Computed values

[HSE06] Tl4I3F (space group Immm): computed band gap = 2.2 eV
[HSE06] monoclinic La4Bi3Sb (space group P2/c): computed band gap = 0.0 eV
[HSE06] orthorhombic Ba3GeO (space group Imma): computed band gap = 0.3 eV [measured: Ba3GeO (Pnma): optical gap = 0.58 eV (at an unstated temperature, by diffuse reflectance, on a polycrystal)]
[HSE06] monoclinic CsK5I6 (space group C2/m): computed band gap = 5.0 eV
[HSE06] monoclinic C2H3KS3 (space group P21/c): computed band gap = 3.3 eV
[HSE06] monoclinic ZrTi5N6 (space group C2/m): computed band gap = 0.0 eV
[HSE06] iodopyromorphite (Pb5(PO4)3I): computed band gap = 3.2 eV
[HSE06] tetragonal Ni8Pd (space group I4/mmm): computed band gap = 0.0 eV
[GW (G0W0@r²SCAN)] monoclinic arsenic(III) sulfide (space group C2/m): computed band gap = 1.4 eV [measured: As2S3 (phase not stated): band gap = 2.5 eV (single crystal, indirect, optical absorption)]
[HSE06] orthorhombic NpTeI (space group Pmmn): computed band gap = 1.9 eV
[r²SCAN+U+rVV10] triclinic RbMnSn2Br8 (space group P-1): computed band gap = 0.0 eV
[HSE06] LiNbO3-type lithium osmate (space group R3c): computed band gap = 1.7 eV
[HSE06] orthorhombic ordered TiI2.5Br0.5 (space group Amm2): computed band gap = 2.1 eV
[HSE06] trigonal KLiZrCl6 (space group P-31c): computed band gap = 5.2 eV
[HSE06] rhombohedral Rb3Rh2O6 (space group R-3): computed band gap = 0.5 eV
[HSE06] tetragonal ErS2 (space group P4/nmm) (remark: 4f levels left out): computed band gap = 0.0 eV
[HSE06] monoclinic MnVSe4 (space group P2/m): computed band gap = 0.0 eV
[HSE06] cubic Er3Cu3Sb4 (space group I-43d) (remark: 4f levels left out): computed band gap = 0.7 eV
[HSE06] orthorhombic Cs2CdGeS4 (space group Fddd): computed band gap = 3.6 eV
[r²SCAN] orthorhombic LiEr2(SO4)2F3 (space group Pbcn) (remark: 4f levels left out): computed band gap = 6.9 eV
[HSE06] rhombohedral BaAu5In (space group R-3m): computed band gap = 0.0 eV
[HSE06] orthorhombic KAgZrSe3 (space group Cmcm): computed band gap = 1.1 eV
[HSE06] Cs3LaPm2S6 (space group C2/m) (remark: 4f levels left out): computed band gap = 3.1 eV
[HSE06] monoclinic Ce2Br2Cl3 (space group C2/m): computed band gap = 1.1 eV
[r²SCAN+rVV10] monoclinic Y6Ge3TeS2 (space group C2/m): computed band gap = 0.0 eV
[HSE06] monoclinic Na2CeScSe4 (space group P2/m): computed band gap = 2.4 eV
[r²SCAN+rVV10] monoclinic MoO(AsF6)F3 (space group P21/c): computed band gap = 4.0 eV
[r²SCAN] tetragonal CrNi2Pt (space group I-4m2): computed band gap = 0.0 eV
[HSE06] InSb2S4I (space group C2/m): computed band gap = 1.4 eV
[HSE06] TbMoO4Cl (space group C2/m) (remark: 4f levels left out): computed band gap = 3.8 eV
[HSE06] monoclinic Pt2CrS6 (space group C2/m): computed band gap = 0.0 eV
[HSE06] Ra2EuSbO6 (space group Fm-3m): computed band gap = 3.3 eV